Computed values

tetragonal NiSi₃P₄ (space group I4̄2m), +1% (001) biaxial strain by PBEsol -> a-axis lattice constant 5.214 Å, c-axis lattice parameter 10.25 Å, density 3.179 g/cm^3, mean nearest-neighbour (NN) spacing 2.198 Å, min. P–1NN distance 2.149 Å, longest center-to-vertex distance in the P coordination polyhedron 2.288 Å [observed: unstrained NiSi3P4 (tetragonal famatinite type, I-42m): a = 5.155, c = 10.345 Å (300 K, powder XRD)]